{"formula": "rhombohedral Zn3HgMgTe5", "sg": "R3m, #160", "xc": "PET-MAD-S 1.6 (machine-learned potential)", "lowest optical phonon at the zone centre (negative if imaginary) [cm⁻¹]": 23.01, "mean lattice thermal conductivity at 300 K [W/(m K)]": 3.224, "lattice thermal conductivity across the c axis at 300 K [W/(m K)]": 4.029, "lattice thermal conductivity along the c axis at 300 K [W/(m K)]": 1.615, "mean lattice thermal conductivity at 300 K with a single isotope of each element [W/(m K)]": 3.317}
{"formula": "1T-PdSe2", "sg": "P-3m1, #164", "case": "P = 20 GPa", "xc": "BLYP", "calculated band gap [eV]": 0.00, "measured": "PdSe2 (layered pentagonal, Pbca) at ambient pressure: band gap = 0.5 eV (optical transmission and reflection)"}